Computed values

Crystal, Space group, Case, expt., Functional, Remark, Result
lanthanum platinum aluminum oxide (LaPtAlO6), P312, -3% (10-10) biaxial strain, -, r2SCAN meta-GGA, -, volume 12.5 A^3/atom
monoclinic O2Zr, P21/c, -1.5% [001] uniaxial strain, unstrained O2Zr (P21/c): volume 11.70 Å³/atom (diffraction), MACE-MPA-0+D3(BJ) (machine-learned potential), -, volume 12.0 A^3/atom
manganese silicide (Mn3Si), Pm-3n, -, -, HISS, doubtful, incompressibility 74 GPa
Rn, P63/mmc, -, -, HSE06+D3, -, C13 0.80 GPa; C33 3.60 GPa; C44 0.81 GPa; Hill-averaged Poisson ratio 0.260
Co-Pd-In compound CoPd4In5, P4/mmm, -, -, DFT (PBEsol), -, unit-cell parameter a 3.177 angstrom; lattice constant c 16.48 angstrom; ρ 10.57 g/cm³; mean nearest-neighbour distance 2.775 angstrom
BiClS, P3m1, -, "BiClS (Pnma): density 6.04 g/cm³ (298 K, X-ray)", r2SCAN+D3(BJ), -, ρ 5.459 g/cm³; mean nearest-neighbour distance 2.784 angstrom; unit-cell parameter a 4.016 angstrom; lattice constant c 6.020 angstrom; mean bond length between the Cl site and its 3 nearest neighbours 2.919 angstrom
cubic GaMn3, Fm-3m, under an applied pressure of 6 GPa, "GaMn3 (D0_22, I4/mmm) at ambient pressure: ordered moment 3.29 μB (for Mn, 2b site, total magnitude, tilted 21 deg from c-axis, neutron diffraction)", DFT (PBEsol), -, DOS within ~0.2 eV of EF 1.078 states/eV per atom; average vF 1.547 10⁵ m/s; largest atomic spin magnetic moment 2.325 μ_B
manganese iron indium oxide (Mn6FeInO2), Fm-3m, "-3.6% biaxial strain parallel to (001), zero out-of-plane strain", -, r2SCAN meta-GGA, -, calculated band gap Eg 0.00 eV
Cd3SSnTe3, Cm, -, -, r2SCAN meta-GGA, -, formation enthalpy -0.44 eV per atom
Ti, P6/mmm, -0.5% [0001] uniaxial strain, -, GFN1-xTB (tight binding), -, E(ε) − E(0) 0.152 meV/atom; applied uniaxial stress (σ > 0 for tension) -1.057 GPa
tungsten germanide (W5Ge), Cmmm, -, -, SevenNet-l3i5 (machine-learned potential), -, volume 15.9 A^3/atom
Ta-Au compound TaAu3, Pmmn, -, -, r2SCAN meta-GGA, -, formation enthalpy -0.01 eV per atom
Ba-Sc-Pt compound Ba3ScPt4, P4/mmm, -, -, HSE06 hybrid DFT, -, formation enthalpy -0.83 eV per atom
Co-Ru-Cu compound Co3Ru4Cu5, P3m1, -, -, TM, -, DOS within ~0.4 eV of EF 0.816 states/eV per atom; spin polarisation near the Fermi level -23.35 %; largest atomic spin magnetic moment 1.750 μ_B
C2N2, Pbca, -, -, r2SCAN+D3(BJ), -, CBM effective mass 2.10 m₀
Fe-Co-Ni compound Fe3Co3Ni2, Fmmm, -, -, DFT (PBEsol), without LO-TO splitting, highest optical phonon frequency at Γ 322 cm⁻¹